Crystal & Space group & Case & experiment & Functional & Calculated E_gap [eV] \\
\hline
HfGeO4 & I-4m2 & on the lattice of HfTiO4 & - & DFT-PBEsol & 2.68 \\
P4S5 & P21/m & external pressure of 1 GPa & - & DFT-HSE06 & 3.15 \\
ordered GeS0.5Se0.5 & Pmn21 & - & GeS0.5Se0.5 (alloy, Pnma): band gap 1.28 eV (optical absorption) & HSE06@PBE & 1.34 \\
zinc-blende GaP & - & - & band gap 2.25 eV (zincblende, 300 K) & DFT-PBE & 1.58 \\